Benchmark for NdTlS2 (R-3m)

### Lattice constant a
| source | value | notes |
|---|---|---|
| PBEsol | 4.108 Å | calculated |
| lab | 4.129 Å | diffraction |

### Lattice constant c
| source | value | notes |
|---|---|---|
| PBEsol | 21.8 Å | calculated |
| lab | 22.22 Å | diffraction |